Compound & Symmetry & Case & experimental value & Theory & Result \\
\hline
LiNbO3-type zinc metatitanate & - & - & - & DFT (r2SCAN) & LTC in the direction of easiest heat flow at 300 K from the phonon Boltzmann equation at the r2SCAN level 5.68 W/mK \\
MoSe2 & R3m & - & - & r²SCAN+rVV10 & LTC in the direction of easiest heat flow at 300 K from the phonon Boltzmann equation at the r2SCAN level 49.71 W/mK \\
monoclinic double perovskite Sr$_{2}$CaMoO$_{6}$ & - & - & - & DFT (r2SCAN) & LTC in the direction of easiest heat flow at 300 K from the phonon Boltzmann equation at the r2SCAN level 2.62 W/mK \\
alpha-cristobalite germania & - & temperature: 300, grain: 1 & GeO2 (P42/mnm): thermal conductivity = 52.9 W/(m K) (film, 1100 nm, along c, 300 K, time-domain thermoreflectance) & DFT (r2SCAN) & LTC in the direction of easiest heat flow at 300 K from the phonon Boltzmann equation at the r2SCAN level 8.87 W/mK; average LTC at 300 K excluding isotope scattering, from r2SCAN Boltzmann transport calculations 6.66 W/mK; relative weight of four-phonon processes in the scattering of heat-conducting phonons at 300 K (r2SCAN Boltzmann transport) 34.9 %; thermal-conductivity-weighted median phonon mean free path at 300 K from r2SCAN BTE calculations 14.8 nm; r2SCAN-BTE κ$_{l}$ ∥ a at 300 K 5.44 W/mK; r2SCAN lattice thermal conductivity κ$_{L}$ in the b direction at 300 K from the phonon Boltzmann equation 5.44 W/mK \\
rocksalt magnesium sulphide & - & - & - & DFT (r2SCAN) & LTC in the direction of easiest heat flow at 300 K from the phonon Boltzmann equation at the r2SCAN level 17.00 W/mK \\
orthorhombic Mg$_{2}$AsN$_{3}$ & Cmc2$_{1}$ & - & - & DFT (r2SCAN) & LTC in the direction of easiest heat flow at 300 K from the phonon Boltzmann equation at the r2SCAN level 49.07 W/mK \\
hexagonal aluminum monotelluride & P6$_{3}$/mmc & - & - & r²SCAN+rVV10 & LTC in the direction of easiest heat flow at 300 K from the phonon Boltzmann equation at the r2SCAN level 24.44 W/mK \\
BiCdO3 & R3 & - & - & DFT (r2SCAN) & LTC in the direction of easiest heat flow at 300 K from the phonon Boltzmann equation at the r2SCAN level 3.09 W/mK \\
orthorhombic Cd$_{4}$Ge$_{2}$O$_{7}$(O$_{3}$) & Imm2 & - & - & DFT (r2SCAN) & LTC in the direction of easiest heat flow at 300 K from the phonon Boltzmann equation at the r2SCAN level 1.22 W/mK \\
monoclinic BeGeAsP & Cc & - & - & DFT (r2SCAN) & LTC in the direction of easiest heat flow at 300 K from the phonon Boltzmann equation at the r2SCAN level 50.26 W/mK \\
rhombohedral CdGaSbTe & R3m & temperature: 300 & - & r²SCAN+rVV10 & LTC in the direction of easiest heat flow at 300 K from the phonon Boltzmann equation at the r2SCAN level 7.47 W/mK; average LTC at 300 K excluding isotope scattering, from r2SCAN Boltzmann transport calculations 7.13 W/mK; relative weight of four-phonon processes in the scattering of heat-conducting phonons at 300 K (r2SCAN Boltzmann transport) 21.4 %; thermal-conductivity-weighted median phonon mean free path at 300 K from r2SCAN BTE calculations 53.8 nm; r2SCAN-BTE κ$_{l}$ ∥ a at 300 K 7.47 W/mK; r2SCAN lattice thermal conductivity κ$_{L}$ in the b direction at 300 K from the phonon Boltzmann equation 7.47 W/mK \\
tetragonal Na$_{2}$BaGeO$_{4}$ & I$\bar{4}$2m & - & - & DFT (r2SCAN) & LTC in the direction of easiest heat flow at 300 K from the phonon Boltzmann equation at the r2SCAN level 2.70 W/mK \\